Computed values

r2SCAN+D3(BJ)-ATM gives C4H10N2O4 (No. 56) ((010) biaxial strain, ε = +1%) a cell volume per atom of 8.5 Å³ per atom. Measurements on unstrained C4H10N2O4 (Pccn) find a volume of 8.60 Å³/atom (293 K, diffraction).
PET-OMat-S (machine-learned potential) predicts that the scandium silver selenide ScAgSe2 (No. 164) has a cell volume per atom of 22.1 Å³ per atom.